Cd₃ZnSeTe₃ (No. 25) by PET-OMAD-S (machine-learned potential) (remark: without LO-TO splitting) -> top zone-centre optical mode 184 cm-1
Al₃PAs₂ (No. 44), +3% (001) biaxial strain, out-of-plane dimension fixed by DFT-HSE06 -> calculated bandgap energy 2.07 eV
MnTlSn (I4mm) by MACE-MPA-0 (machine-learned potential) (remark: without LO-TO splitting) -> top zone-centre optical mode 126 cm-1
layered perovskite distrontium titanate by DFT (LDA) -> calculated bandgap energy 1.96 eV; vs expt.: band gap = 3.25 eV (powder, photoelectrochemical photocurrent spectrum)
CaIn₂PbBr₆ (No. 146), +3% strain along the [0001] axis, no transverse cell relaxation by DFT-r2SCAN -> calculated minimum direct energy gap 3.501 eV
Ge2Si (I-4m2) by DFT-r2SCAN -> lattice parameter a 3.951 Å, unit-cell parameter c 16.76 Å, density 4.402 g/cm³, mean distance to the closest neighbouring atom 2.412 Å
GaAlB₃N₅ (No. 160), under biaxial strain of +0.75% in the (0001) plane by DFT-r2SCAN (remark: without LO-TO splitting) -> top zone-centre optical mode 1234 cm-1
Sc₂HfInC (No. 123), ε_[110] = +1%, uniaxial by DFT-HSE06 (remark: without LO-TO splitting) -> top zone-centre optical mode 552 cm-1
Au₄Si (No. 121) by PET-OMat-S (machine-learned potential) (remark: without LO-TO splitting) -> top zone-centre optical mode 298 cm-1
Mo7Cu (P4/mmm), on the lattice of Mo7Ag by DFT-HSE06 -> DOS within ~0.2 eV of E_F 0.679 states/eV per atom
ZnMoN₂ (No. 186), under biaxial strain of +2% in the (101̄0) plane by DFT-HSE06 (remark: doubtful) -> calculated bandgap energy 0.38 eV
tetragonal platinous sulfide, shear strain of +0.75% between the [001] and [100] directions by DFT-HSE06 -> calculated minimum direct energy gap 1.767 eV; vs expt.: unstrained PtS (tetragonal, B17, P42/mmc): optical gap = 0.8 eV (polycrystal)